DFT results

With MACE-MPA-0 (machine-learned potential), we obtain for tetragonal Co$_3$Ru$_3$TiW [#115] a shear modulus (Hill average) of 110.6 GPa, a Young's modulus (Hill average) of 289.2 GPa, an elastic constant C11 of 333.1 GPa, an elastic constant C12 of 194.7 GPa, an elastic constant C13 of 206.3 GPa and an elastic constant C33 of 385.2 GPa.
With MACE-MPA-0 (machine-learned potential), we obtain for orthorhombic CHfV$_2$ [#63] a shear modulus (Hill average) of 72.32 GPa, a Young's modulus (Hill average) of 189.9 GPa, a Poisson's ratio (Hill average) of 0.313, a longitudinal speed of sound in a polycrystal of 5.297 km/s, a transverse speed of sound in a polycrystal of 2.762 km/s and an elastic Debye temperature of 393.3 K.
Calculations on tetragonal Au$_7$Cu [#139] with SevenNet-l3i5 (machine-learned potential) yield a shear modulus (Hill average) of 14.69 GPa, a Young's modulus (Hill average) of 42.55 GPa, an elastic constant C11 of 155.7 GPa, an elastic constant C12 of 130.9 GPa, an elastic constant C13 of 127.4 GPa and an elastic constant C33 of 151.2 GPa.
Calculations on orthorhombic IrMnNiTa [#47] with r2SCAN (remark: doubtful) yield a shear modulus (Hill average) of 101.0 GPa, a Young's modulus (Hill average) of 263.4 GPa, an orbital moment of the most magnetic element of 0.020 μB, a Poisson's ratio (Hill average) of 0.304, a longitudinal speed of sound in a polycrystal of 4.938 km/s and a transverse speed of sound in a polycrystal of 2.621 km/s.
With PET-MAD-S 1.6 (machine-learned potential), we obtain for Pb7S6Te [R-3m] a shear modulus (Hill average) of 25.89 GPa, a Young's modulus (Hill average) of 66.84 GPa, an elastic constant C11 of 86.30 GPa, an elastic constant C12 of 30.70 GPa, an elastic constant C13 of 42.90 GPa and an elastic constant C33 of 73.91 GPa.
With GFN1-xTB (tight binding), we obtain for B5P3As2 [C2] a shear modulus (Hill average) of 132.5 GPa, a Young's modulus (Hill average) of 310.7 GPa, a Poisson's ratio (Hill average) of 0.173, a Vickers hardness (empirical estimate) of 20.00 GPa, a longitudinal speed of sound in a polycrystal of 9.176 km/s and a transverse speed of sound in a polycrystal of 5.772 km/s.
With PET-OMAD-S (machine-learned potential), we obtain for Sn3SSeTe [C2/m] (C2 order with 57% unlike pairs) a shear modulus (Hill average) of 22.94 GPa, a Young's modulus (Hill average) of 59.66 GPa, a highest zone-centre vibration of the computed cell of 166.2 cm⁻¹, an energy relative to the Imm2 order of -6.461 meV/atom, a Poisson's ratio (Hill average) of 0.300 and a longitudinal speed of sound in a polycrystal of 3.626 km/s.
In the lab, FeNi3 (Pm-3m) shows a C11 of 250.8 GPa (rectangular parallelepiped resonance), a C12 of 153.8 GPa (rectangular parallelepiped resonance) and a C44 of 124 GPa (298 K). With SevenNet-l3i5 (machine-learned potential), we obtain for L12 FeNi$_3$ a shear modulus (Hill average) of 85.63 GPa, a Young's modulus (Hill average) of 224.3 GPa, an elastic constant C11 of 266.0 GPa, an elastic constant C12 of 161.7 GPa, an elastic constant C44 of 119.4 GPa and a Poisson's ratio (Hill average) of 0.310.